Simulation summary

Cs₂RbAsF₆ [Fm3̄m, #225], under biaxial strain of +1.2% in the (110) plane by DFT-HSE06 => mean atomic volume 22 Å3/atom
Mg₃ZnCd₂S₄Se₂ [P1, #1] by DFT-r2SCAN => CBM effective mass 0.22 m_0
ZnGa2SeTe3 [C2] by DFT-PBEsol => CBM effective mass 0.20 m_0
ScIn₃AlN₅ [Imm2, #44], under biaxial strain of +1% in the (001) plane by DFT-HSE06 => mean atomic volume 14 Å3/atom
YCrPt₆ [P4/mmm, #123] by DFT-HSE06 (remark: doubtful: it includes the strain energy of another functional's geometry) => ΔE_f -0.7 eV/atom
Sn₆Se₅ [C2/m, #12], with the lattice vectors of Pb₆Se₅ by DFT-r2SCAN => theoretical band gap 0.0 eV
MgY2Zn2Cd2 [P1] by HSE03 => theoretical band gap 0.0 eV
Pb2Sc2O5 [C2/m] by DFT-r2SCAN => density 6.890 g/cc, average nearest-neighbor distance 2.101 Å, a-axis lattice constant 11.69 Å, length of lattice vector b 4.148 Å, cell length c 5.995 Å, interaxial angle β in the conventional cell 104.4 °
CaPAsO₆ [P312, #149] by revTPSS => mean atomic volume 11 Å3/atom
stannite-type CuMn₂InSe₄ [I4̄2m, #121], [110] axis strained by +1%, remaining dimensions unchanged by vdW-DF-C09 => magnetic moment 0.0 μB per atom
HfRh [P4/mmm, #123], with the lattice vectors of TaRh by PET-OMat-S (machine-learned potential) => c44 53.07 GPa, Poisson's ratio (Hill) 0.438, v_L (polycrystal) 4.379 km s⁻¹, aggregate shear-wave velocity V_S 1.454 km s⁻¹, Debye temperature from elastic wave velocities 195.7 K [experiment: unstrained HfRh (phase not stated): Debye temperature = 270 K (calorimetric, annealed 3 h at 1600 °C, low-temperature specific heat)]
YInOSe₂ [P4/nmm, #129] by MACE-MPA-0 (machine-learned potential) => bulk modulus K 67 GPa
CoPtSi₂ [Pmc2₁, #26] by PBEsol+DMFT => theoretical band gap 0.0 eV
TaNbN [P4/nmm, #129] by PET-OMat-S (machine-learned potential) => c44 68.47 GPa, Poisson's ratio (Hill) 0.352, v_L (polycrystal) 5.469 km s⁻¹, aggregate shear-wave velocity V_S 2.613 km s⁻¹, Debye temperature from elastic wave velocities 368.7 K
MnFe₂Al [I4/mmm, #139] by DFT-PBEsol (remark: doubtful) => magnetic moment 0.0 μB per atom [experiment: MnFe2Al (L2_1, Fm-3m): saturation moment per atom = 0.395 μB]
GaS2 [P-1] by r2SCAN+D3(BJ) => theoretical min. direct gap 1.436 eV
Ti₆IrCo [I4/mmm, #139] by DFT-PBEsol => magnetic moment 0.1 μB per atom
Mn₃Ge [I4/mmm, #139] by DFT-PBEsol => magnetic moment 0.2 μB per atom [experiment: saturation moment per atom = 0.23 μB (D0_22, 298 K, composition Mn3.4Ge)]
MgCd5Se2Te4 [P3m1] by DFT-r2SCAN => CBM effective mass 0.12 m_0
Sn [Pm3̄m, #221] by LDA (VWN) (remark: doubtful) => average Fermi velocity 13.16 10⁵ m/s
Zn4HgSeTe4 [P1], +2.4% biaxial strain in the (001) plane by DFT-HSE06 => theoretical min. direct gap 1.363 eV, E_strained − E_unstrained 7.344 meV/atom, ⟨σ_∥⟩ (tension positive) 1.755 GPa
YPd₂Al₃ [P6/mmm, #191] by DFT (LDA) (remark: doubtful: it includes the strain energy of another functional's geometry) => ΔE_f -0.9 eV/atom
ZnO [P3m1], +2.4% biaxial strain in the (0001) plane by DFT-PBEsol => CBM effective mass 0.12 m_0 [experiment: unstrained ZnO (P63mc): electron mass = 0.26 m_e]
Nb₈Re [I4/mmm, #139] by DFT-PBEsol => c33 294.4 GPa, c44 25.52 GPa, Poisson's ratio (Hill) 0.413, v_L (polycrystal) 4.976 km s⁻¹, aggregate shear-wave velocity V_S 1.911 km s⁻¹, Debye temperature from elastic wave velocities 250.4 K
KVCl6 [F-43m], +2% uniaxial strain along [111], other dimensions held by SevenNet-0 (machine-learned potential) => E_strained − E_unstrained 0.489 meV/atom, uniaxial stress σ (positive in tension) 0.252 GPa
Mn₄RhPdNi₂ [Cmmm, #65], at 10 GPa by DFT-r2SCAN => magnetic moment 1.9 μB per atom
Cs₂FeBrF₆ [I4/mmm, #139], -2.4% axial strain in the [110] direction by LDA+U => mean atomic volume 18 Å3/atom
NdY2O4Cl [P4/mmm] by PBEsol+SOC => magnetic moment 0.4 μB per atom
Nb2BiN6 [C2/m] by DFT-r2SCAN => ΔE_f 0.4 eV/atom
Al₂Ge₂O₇ [C2/c, #15] by SevenNet-l3i5 (machine-learned potential) => mean atomic volume 12 Å3/atom [experiment: volume = 11.39 Å³/atom (diffraction)]
Hf₃ZrO₈ [I4̄2m, #121], under biaxial strain of +1% in the (001) plane by PET-OMAD-S (machine-learned potential) => mean atomic volume 11 Å3/atom
Sr₂ZrTaO₆ [Fm3̄m, #225] by DFT-PBEsol => DOS within ~0.2 eV of E_F 0.191 states/eV per atom